First-principles data

Formula	Symmetry	Case	Functional	Remark	Volume [A^3/atom]	measured
Ta3Rh	Pm-3n	-	MS2	-	16.7	-
Mg4CdS2Se3	Imm2	-	PBEsol	-	25.0	-
MoTiCN	I-4m2	-	PET-MAD-S 1.6 (machine-learned potential)	-	10.0	-
IrPtSi	P4/nmm	-	optB86b-vdW	-	15.0	-
FeGaN8	P-1	-	r²SCAN	-	7.9	-
stannite-type HgCu2SiTe4	-	under uniaxial strain of +1.6% in the [100] direction	PBE0+SOC	-	28.2	-
VAu2	I4/mmm	-	PBEsol	not the ground state	15.9	VAu2 (Cmcm): volume = 15.93 Å³/atom (diffraction)
La2GaNiO6	R-3	-	PET-OMat-S (machine-learned potential)	-	12.0	-
GeSiC	P3m1	under uniaxial strain of -1% in the [0001] direction	HSE06	-	14.0	-
Sn2ZrHfSe8	I-4m2	-	GAM	-	28.9	-
MnMoNbTa	Imm2	-	r2SCAN+rVV10	-	15.3	-
Zn2CdMgS4	P-42m	under biaxial strain of -1% in the (001) plane	PBEsol+D3(BJ)	-	20.6	-